Simulation summary

## Ba$_{4}$FeO$_{5}$ (No. 47)
r²SCAN+U results
largest atomic moment: 3.39 μB
magnetisation: 0.00 T
lead of parallel spins over the best other order: -89 meV per magnetic atom

## Li$_{2}$CuP (No. 216)
hybrid DFT (HSE06) results
computed least direct gap: 2.39 eV

## Sr$_{2}$CdI$_{6}$ (No. 162)
r²SCAN+rVV10 results
formation energy: -1.5 eV per atom

## CrTh$_{2}$N$_{3}$ (No. 71)
r²SCAN linear response results
Curie-Weiss temperature by linear response: -1017 K

## SrCoF$_{5}$ (No. 15)
r²SCAN+U results
density: 3.63 g/cm³

## LiB$_{3}$O$_{5}$ (No. 4)
DFT (PBE) results
volume: 7 Å³ per atom
experiment: LiB3O5 (Pna21): volume 8.91 Å³/atom (273 K, diffraction)

## Na$_{5}$Cu$_{2}$Ni$_{3}$O$_{10}$ (No. 2)
r²SCAN+U results
volume: 10 Å³ per atom

## Tl-1212 TlBa$_{2}$YCu$_{2}$O$_{7}$
DFT (r2SCAN) results
largest atomic moment: 0.49 μB
magnetisation: 0.00 T
lead of parallel spins over the best other order: -56 meV per magnetic atom
experiment: ordered moment 0.52 μB (for Cu, at a low temperature, by neutron scattering)

## EuSc4S5 (R-3m)
DFT (r2SCAN) results
density: 4.33 g/cm³
energy above competing phases: 28 meV/atom
cohesive energy: 5.47 eV/atom
states at Fermi level: 0.45 per eV per atom

## GeTe$_{2}$ (No. 137)
r²SCAN+rVV10 results
shear modulus: 9.4 GPa
Young's modulus: 25.6 GPa

## ordered Rb$_{1.5}$Na$_{0.5}$Se (No. 72)
r²SCAN+rVV10 results
volume: 36 Å³ per atom

## MnTcBr6 (P312)
r²SCAN+U results
volume: 27 Å³ per atom

## CuFeO(AsO$_{4}$) (No. 15)
r²SCAN+rVV10 results
largest altermagnetic splitting: 0.37 eV
mean altermagnetic splitting: 0.062 eV
lead of the best altermagnetic order over the best other: 21.5 meV per magnetic atom

## IrO$_{2}$ (No. 136)
r²SCANh results
formation energy: -0.9 eV per atom
experiment: formation enthalpy -250 kJ/mol

## TaIr3 (P63/mmc)
DFT (r2SCAN) results
density: 21.23 g/cm³
energy above competing phases: 14 meV/atom
cohesive energy: 8.07 eV/atom
states at Fermi level: 0.32 per eV per atom
experiment: TaIr3 (Pm-3m): density 20.6 g/cm³ (approximate)

## MnFeB (No. 127)
DFT (r2SCAN) results
density: 7.04 g/cm³
energy above competing phases: 83 meV/atom
cohesive energy: 4.92 eV/atom
states at Fermi level: 0.49 per eV per atom

## Sr$_{2}$Mn$_{2}$As$_{2}$O (No. 115)
DFT (r2SCAN) results
magnetic moment: 0.0 μB per atom

## KCuFe$_{2}$O$_{4}$ (No. 4), transition: Néel
PBE force theorem, mean field results
mean-field Néel temperature by the force theorem: 2409 K

## Rb2CrGeCl6 (I4/mmm)
r²SCAN+U+rVV10 results
density: 3.19 g/cm³
energy above competing phases: 82 meV/atom

## matlockite PbClF
DFT (r2SCAN) results
computed band gap: 3.9 eV
experiment: band gap 5.2 eV (single crystal, reflection spectroscopy)

## alpha-Sr$_{3}$(PO$_{4}$)$_{2}$
r²SCAN+rVV10 results
density: 4.59 g/cm³
energy above competing phases: -63 meV/atom
cohesive energy: 5.97 eV/atom
experiment: density 4.53 g/cm³ (trigonal)

## RbAlSiO$_{4}$ (No. 173)
DFT (PBE) results
magnetic moment: 0.0 μB per atom

## Na$_{4}$Sn$_{3}$S$_{8}$ (No. 15)
DFT (r2SCAN) results
computed band gap: 2.1 eV

## NiAs-type MnSb (No. 194)
DFT (r2SCAN) results
density: 6.79 g/cm³
cohesive energy: 3.12 eV/atom
states at Fermi level: 0.41 per eV per atom
experiment: density 6.9 g/cm³